Calculations on indium orthotantalate (InTaO<sub>4</sub>) (space group I4<sub>1</sub>md) with r2SCAN yield a theoretical direct band gap of 3.30 eV.
With HSE06, we obtain for Li<sub>2</sub>N<sub>4</sub>SrZr<sub>2</sub> (space group R-3m) a theoretical direct band gap of 2.44 eV, a volumetric mass density of 5.25 g/cc and an energy relative to the most stable decomposition products of 10 meV per atom.
Calculations on Dy<sub>2</sub>MgO<sub>6</sub>Ti (space group R3m) with HSE06 (remark: 4f levels left out) yield a theoretical direct band gap of 1.39 eV and a theoretical band gap in the presence of spin-orbit coupling of 1.06 eV.
With HSE06, we obtain for BCuO<sub>2</sub> (space group I-4m2) a theoretical direct band gap of 3.34 eV.
Calculations on sulvanite-type Cu3TaSe4 (space group P-43m) with r²SCAN+rVV10 yield a theoretical direct band gap of 2.17 eV.
Calculations on β-potassium bismuth disulfide with HSE06 yield a theoretical direct band gap of 2.46 eV and a theoretical band gap in the presence of spin-orbit coupling of 1.55 eV. Experiment gives it an optical gap of 1.55 eV (at room temperature, by diffuse reflectance, on a powder). Experiment gives KBiS2 (alloy, Fm-3m) a band gap of 1.23 eV (diffuse reflectance).
Calculations on AcKTe<sub>2</sub> (space group P6<sub>3</sub>/mmc) with HSE06 yield a theoretical direct band gap of 2.83 eV and a theoretical band gap in the presence of spin-orbit coupling of 2.22 eV.
Calculations on As<sub>4</sub>BeGeHgSi (space group I-4) with HSEsol yield a theoretical direct band gap of 1.33 eV, a theoretical band gap in the presence of spin-orbit coupling of 0.97 eV, a volumetric mass density of 5.95 g/cc and an energy relative to the most stable decomposition products of 35 meV per atom.
With HSE06, we obtain for CoIr<sub>2</sub>Se<sub>4</sub> (space group Fd-3m) a theoretical direct band gap of 1.36 eV.
Calculations on orthorhombic AlNd3Se6 (space group Cmc2_1, no. 36) with HSEsol (remark: 4f levels left out) yield a theoretical direct band gap of 2.45 eV and a theoretical band gap in the presence of spin-orbit coupling of 2.28 eV.
Calculations on In<sub>3</sub>ScSe<sub>10</sub>Ti<sub>2</sub> (space group C2/m) with HSE06 yield a theoretical direct band gap of 1.30 eV.
With HSE06, we obtain for AsCd<sub>2</sub>Ge<sub>2</sub>P<sub>3</sub> (space group Pc) a theoretical direct band gap of 1.52 eV.
Calculations on Cs5Tl3Ni8Cr12O48 (space group R3) with r²SCAN+U yield a theoretical direct band gap of 2.82 eV.
With HSE06, we obtain for NbO<sub>5</sub>Sb (space group Cmcm) a theoretical direct band gap of 4.34 eV, a theoretical band gap in the presence of spin-orbit coupling of 4.10 eV, a volumetric mass density of 5.15 g/cc and an energy relative to the most stable decomposition products of 13 meV per atom.
Calculations on cadmium aluminum oxide (CdAl<sub>2</sub>O<sub>4</sub>) (space group R-3) with HSE06 yield a theoretical direct band gap of 4.54 eV.
Calculations on MgO<sub>6</sub>Pt<sub>3</sub> (space group Cmmm) with HSE06 yield a theoretical direct band gap of 1.37 eV.